DFT results

r2SCAN run on FeB-type YNi in Pnma finished: G = 23 GPa, elastic modulus (E) = 64 GPa
PBE run on erbium molybdenum boride ErMoB3 in P21/m, No. 11 finished: G = 135 GPa, elastic modulus (E) = 325 GPa
r2SCAN run on Sc3Ni2CuGa3 in P-62m finished: G = 58 GPa, elastic modulus (E) = 150 GPa
r2SCAN run on ilmenite-type calcium stannate finished: G = 61.5 GPa, elastic modulus (E) = 161 GPa [experiment: CaSnO3 (Pnma): shear modulus 88 GPa (powder, ultrasonic interferometry)]
r2SCAN run on CeNi2Al3 intermetallic in P6/mmm, No. 191 finished: G = 78 GPa, elastic modulus (E) = 190 GPa
r2SCAN run on cesium tantalum tin antimonide Cs3TaSnSb4 in P21, No. 4 finished: G = 5 GPa, elastic modulus (E) = 13 GPa
r2SCAN run on EuPtAl intermetallic in Pnma, No. 62 finished: G = 26 GPa, elastic modulus (E) = 72 GPa
r2SCAN run on brownmillerite barium indate finished: G = 42 GPa, elastic modulus (E) = 111 GPa
r2SCAN run on fergusonite yttrium niobate in C2/c, No. 15 finished: G = 63.2 GPa, elastic modulus (E) = 166 GPa
r2SCAN run on KNi4Be2As2 in P4/mmm finished: G = 44 GPa, elastic modulus (E) = 110 GPa
r²SCAN+rVV10 run on Cs2GeN2 in C2/m, No. 12, no spin finished: G = 14 GPa, elastic modulus (E) = 36 GPa
r²SCAN+rVV10 run on TlBiTe2 (thallium bismuth telluride) in R-3m, No. 166 finished: G = 20 GPa, elastic modulus (E) = 51 GPa
r2SCAN run on IrAu3Zn5 intermetallic in I4mm, No. 107 finished: G = 33 GPa, elastic modulus (E) = 93 GPa
r2SCAN run on ordered K0.5Na0.5LiO in P4/nmm, No. 129 finished: G = 28 GPa, elastic modulus (E) = 72 GPa
r²SCAN+rVV10 run on cadmium palladium chloride CdPdCl6 in R-3, No. 148 finished: G = 18 GPa, elastic modulus (E) = 47 GPa
r2SCAN run on scandium ruthenium germanide Sc2RuGe2 in C2/m, No. 12 finished: G = 61 GPa, elastic modulus (E) = 156 GPa